DFT results

crystal; symmetry; system; functional; result; experiment
CaZn2Si; R-3m; -; r2SCAN+SOC; E_f -0.2 eV atom⁻¹; -
IGZO; R3m; uniaxial [1-100] strain of +1.5%; mBJ; calculated energy band gap 2.9 eV; unstrained InGaZnO4 (R-3m): band gap 3.27 eV (powder, optical gap)
YScRuAg; P4mm; -; GGA-PBEsol; "lowest zone-center optical phonon frequency (negative if imaginary) 96.53 cm-1; phonon-limited basal-plane resistivity at 300 K 19.13 μΩ·cm; phonon-limited resistivity along the c axis at 300 K 10.06 μΩ·cm; electron-phonon coupling strength λ 0.274; 300 K electron mean free path 8.984 nm"; -
vanadium; Pm-3n; -; HSE06 hybrid DFT; D(E) averaged from about 0.2 eV below to about 0.2 eV above E_F 0.494 states/eV per atom; -
CSi5; I-4m2; -; DFT-LDA; calculated energy band gap 0.0 eV; -
AgCuIn2SeS3; P1; -; MACE-MPA-0 (machine-learned potential); E_f -0.5 eV atom⁻¹; -
Ba2AlTaO6; P4/mmm; -; GGA-PBEsol; E_f -3.1 eV atom⁻¹; -
V2Tl; I4/mmm; -; optB88-vdW; E_f 0.3 eV atom⁻¹; -